- Ga2GeTe (I-42d): LDA volume 25.6 Å³/atom
- Ge (I4/mmm): PET-MAD-S 1.6 (machine-learned potential) (remark: doubtful: it relaxed to a cell whose proportions differ from the given one's by over 8%) volume 19.0 Å³/atom; vs lab value: Ge (Fd-3m): volume = 22.63 Å³/atom (298 K, diffraction)